{"compound": "InGaSSe", "space_group": "#160", "system": "isolated sheet, 3L", "method": "PBE0", "theoretical smallest direct gap [eV]": 2.246}
{"compound": "TiNbB2", "space_group": "Amm2", "system": "Zr substituting for Nb, 1 in 7", "method": "BLYP", "density of states within about 0.4 eV of the Fermi level [states/eV per atom]": 0.474}
{"compound": "L12 PdAu3", "space_group": "Pm-3m", "system": "neutral C interstitial, 32-atom cell", "method": "GGA-PBEsol", "density of states within about 0.4 eV of the Fermi level [states/eV per atom]": 0.319}
{"compound": "Ga3AlAs4", "space_group": "P3m1", "system": "(11-20) surface, 6.0 Å film", "method": "r2SCAN meta-GGA", "ionization energy [eV]": 5.62}
{"compound": "TiMoN", "space_group": "P3m1", "method": "r2SCAN meta-GGA", "lattice constant a [Å]": 3.004, "lattice constant c [Å]": 4.680}
{"compound": "δ-WN (11-20)", "system": "slab thickness = 7.1 Å", "method": "GGA-PBEsol", "mean distance to the nearest neighbour [Å]": 2.120, "distance between the film's outermost nuclei [Å]": 5.540, "shortest distance between two atoms [Å]": 2.083}
{"compound": "SrMg2Bi2 (11-20)", "space_group": "#164", "system": "slab thickness = 9.6 Å", "method": "GGA-PBE", "remark": "doubtful: it includes the strain energy of another functional's geometry", "surface energy [J/m2]": 0.49}
{"compound": "In2AlAs2Sb", "space_group": "P3m1", "method": "MACE-MPA-0 (machine-learned potential)", "lowest optical phonon at the zone centre (negative if imaginary) [cm⁻¹]": 38.40}
{"compound": "Sb2Te3", "space_group": "#166", "system": "isolated sheet, 1-layer-thick film", "method": "r2SCAN meta-GGA", "ionization energy [eV]": 5.02}
{"compound": "LiSbSeS", "space_group": "Cc", "method": "LAK", "remark": "doubtful: it includes the strain energy of another functional's geometry", "formation energy [eV/atom]": -0.69}
{"compound": "rhombohedral Sb (0001)", "system": "slab thickness = 7.4 Å", "method": "DFT-LDA", "work function [eV]": 4.51, "measured": "Sb (R-3m): work function 4.55 eV (polycrystal, preferred literature value)"}
{"compound": "orthorhombic MnP (001)", "system": "slab thickness = 8.8 Å", "method": "GGA-PBE", "surface energy [J/m2]": 1.96}
{"compound": "Sb2Se2Te", "space_group": "#160", "system": "neutral Te vacancy (V_Te), in-plane strain: +2% biaxial, plane: (0001), cell size: 35 atoms, μi = μi(pure element)", "method": "revTPSS", "remark": "doubtful: it includes the strain energy of another functional's geometry", "formation energy [eV]": 1.37}
{"compound": "anatase-type ZrO2 (001)", "system": "slab thickness = 8.1 Å", "method": "GGA-PBE", "electron affinity [eV]": 2.69, "measured": "ZrO2 (phase not stated): electron affinity 2.4 eV"}
{"compound": "AgCu (11-20)", "space_group": "#166", "system": "slab thickness = 6.9 Å", "method": "r2SCAN meta-GGA", "theoretical band gap [eV]": 0.00}
{"compound": "Rb2SnClI5", "space_group": "#107", "method": "GGA-PBEsol", "formation energy [eV/atom]": -1.16}
{"compound": "hcp Rh (10-11)", "space_group": "#194", "system": "slab thickness = 10.3 Å", "method": "GGA-PBEsol", "surface energy [J/m2]": 2.54}
{"compound": "D019 MoCo3", "space_group": "#194", "method": "GGA-PBEsol", "remark": "doubtful: it includes the strain energy of another functional's geometry", "formation energy [eV/atom]": -0.09, "measured": "formation enthalpy -21.2 kJ/mol (298 K, solid-electrolyte emf data)"}
{"compound": "2H-WTe2", "system": "isolated sheet, 2L", "method": "HSE06@PBE", "electron affinity [eV]": 3.33}
{"compound": "orthorhombic PtSi (010)", "space_group": "#62", "system": "slab thickness = 3.6 Å", "method": "DFT-LDA", "work function [eV]": 5.17, "measured": "PtSi (Pnma): work function 5.4 eV (300 K)"}
{"compound": "InGaAlP3 (010)", "space_group": "#44", "system": "slab thickness = 7.9 Å", "method": "r2SCAN+rVV10", "ionization energy [eV]": 5.63}
{"compound": "MoN", "space_group": "#194", "system": "neutral Mo vacancy (V_Mo) (site 1 of 2), molybdenum-rich, 32 atoms/cell", "method": "optB88-vdW", "remark": "doubtful: it includes the strain energy of another functional's geometry", "formation energy [eV]": 0.87}
{"compound": "WMoTe4", "system": "P-on-Te substitution (P_Te) (site 2 of 4) in a sheet, 6.25% P substitution", "method": "optB88-vdW", "remark": "doubtful", "work function [eV]": 4.61}
{"compound": "NbWS4", "space_group": "#187", "method": "GFN1-xTB (tight binding)", "density of states within about 0.4 eV of the Fermi level [states/eV per atom]": 0.493}